DFT results

- MgSe (I-43m): r²SCAN+rVV10 ΔHf -1.3 eV per atom; vs expt.: MgSe (Fm-3m): formation enthalpy -293 kJ/mol (powder, tabulated experimental enthalpy)